Simulation summary

formula  symmetry  system  method  remark  result  measured
Cd2GeSiAs4  I-4  -  PET-OMAD-S (machine-learned potential)  -  elastic constant C44 37.29 GPa; highest phonon frequency at q = 0 for the cell used in the calculation 369.1 1/cm; polycrystalline Poisson's ratio ν (Hill average) 0.298; longitudinal wave velocity of the polycrystalline aggregate 4.325 km s⁻¹; transverse elastic wave velocity in the polycrystal 2.320 km s⁻¹; Debye temperature from elastic wave velocities 266.0 K  -
LaScPt2  Amm2, No. 38  -  PET-MAD-S 1.6 (machine-learned potential)  -  E_f -1.2 eV atom⁻¹  -
sinoite (Si2N2O)  -  shear strain of +3.38% between the [001] and [100] directions  PET-OMat-S (machine-learned potential)  -  E_strained − E_unstrained 2.513 meV atom⁻¹; shear component of the stress tensor 1.972 GPa  -
TaW3Ru2  Cmmm, No. 65  -  r²SCAN  -  atomic volume 15 Å3/atom  -
Hf2ZrIr6Pt3  C2/m, No. 12  -  LDA  -  atomic volume 15 Å3/atom  -
zincblende GaAs  F-43m, No. 216  -  r²SCAN  -  bulk modulus B_0 73 GPa  bulk modulus 74.8 GPa (zincblende)
Pd4AgAl5  P4/mmm, No. 123  -  PBEsol  -  density of states within about 0.2 eV of the Fermi energy 0.291 states/eV per atom  -
Hf2RuZn  Fm-3m, No. 225  -  LDA  -  E_f -0.4 eV atom⁻¹  -
EuInAlGe2  P3m1, No. 156  -  rVV10+U+SOC  doubtful  density of states within about 0.2 eV of the Fermi energy 0.171 states/eV per atom  -
VNi2Si2  P4/mbm, No. 127  -  r²SCAN  -  basal-plane ρ_e-ph at room temperature 55.53 micro-ohm cm; phonon-limited electrical resistivity ρ_c at room temperature 26.47 micro-ohm cm; EPC constant λ 0.429; electron mean free path at room temperature 4.704 nm  -
Nb2CN  Imm2, No. 44  -  r²SCAN  -  density ρ 7.867 g/cc; average nearest-neighbor distance 2.228 Å; mean interatomic distance between nitrogen and its 6 nearest neighbouring atoms 2.249 Å; mean interatomic distance between carbon and its 6 nearest neighbouring atoms 2.247 Å  -
SrH2SnO2BrCl  Cm, No. 8  -  HSE06  -  calculated minimum direct energy gap 3.737 eV  -
ZnGa2SnO6  P-3m1, No. 164  -  HSE06+D3(BJ)  -  calculated band-gap energy 1.3 eV  -
CuCo5  P-62m  -  optB88-vdW  -  density of states within about 0.2 eV of the Fermi energy 0.789 states/eV per atom; near-E_F spin polarization -61.48 %; maximum atom-resolved spin moment 1.598 μ_B  -
ordered SnS0.4Se0.6  I4/mmm, No. 139  same cell size and shape as Pb5S2Se3  BEEF-vdW  doubtful: the gap is so narrow that the bands may be crossed or inverted  calculated minimum direct energy gap 0.140 eV  -
GeSi2  I-4m2, No. 119  -  PBEsol  -  calculated minimum direct energy gap 0.507 eV  -
Mn3CoNi2  P4/mmm, No. 123  -  PBEsol  -  atomic volume 12 Å3/atom  -
LiPtIn2  Fm-3m  -  LDA  -  atomic volume 17 Å3/atom  -
IrRhPt10  I4/mmm, No. 139  at p = 3 GPa  SG4  -  calculated band-gap energy 0.0 eV  -
Hf2ZnCd  P4/mmm  on the lattice of Hf2ZnIn  MGGAC  -  density of states within about 0.2 eV of the Fermi energy 0.892 states/eV per atom; mean carrier speed at the Fermi energy 3.756 10⁵ m/s  -
n = 2 Ruddlesden–Popper Sr3Ti2O7  -  +1.6% (001) biaxial strain  HSE06  -  calculated minimum direct energy gap 3.677 eV  -
ScInS2  R3m, No. 160  -  PET-OMAD-S (machine-learned potential)  without LO-TO splitting  highest phonon wavenumber at q = 0 (without LO–TO splitting) 314 1/cm  -
ordered Ga0.4Al0.6As  Imm2, No. 44  -  r²SCAN  -  E_f -0.6 eV atom⁻¹  -
rock-salt CaTe  Fm-3m  +4.5% biaxial strain in the (110) plane  vdW-DF-cx  -  atomic volume 34 Å3/atom  unstrained CaTe (Fm-3m): volume 31.93 Å³/atom (diffraction)
Ga2AlBSb4  P3m1, No. 156  -  HSE06  -  density of states within about 0.2 eV of the Fermi energy 0.022 states/eV per atom; G_Hill 38.66 GPa; VRH-averaged elastic modulus E 95.75 GPa; elastic constant C11 112.0 GPa; elastic constant C12 34.73 GPa; elastic constant C13 27.02 GPa  -
YAu2Al3  P6/mmm, No. 191  -  r²SCAN  -  electrical resistivity at 300 K 15 micro-ohm cm  -
PbBi2S4  R-3m  -  LDA  -  bulk modulus B_0 50 GPa  PbBi2S4 (galenobismutite, Pnma): bulk modulus 43.9 GPa (single crystal, single-crystal X-ray diffraction)
Ca2N2F  C2/c  -2% biaxial strain in the (001) plane  HSE06  -  calculated band-gap energy 0.0 eV  -
FeSn  Cmmm, No. 65  -  SevenNet-l3i5 (machine-learned potential)  -  atomic volume 18 Å3/atom  FeSn (P6/mmm): volume 18.15 Å³/atom (diffraction)
CaGeTeSe  P2/m, No. 10  -  GLLB-SC  -  calculated band-gap energy 2.3 eV  -
TaRu2Sb  P4/mmm, No. 123  -  WC  -  density of states within about 0.2 eV of the Fermi energy 0.867 states/eV per atom; mean carrier speed at the Fermi energy 3.736 10⁵ m/s  -
In3Al2GaSb6  P31m, No. 157  -  HSE06  -  orientationally averaged effective hole mass (harmonic average) 0.129 m_e  -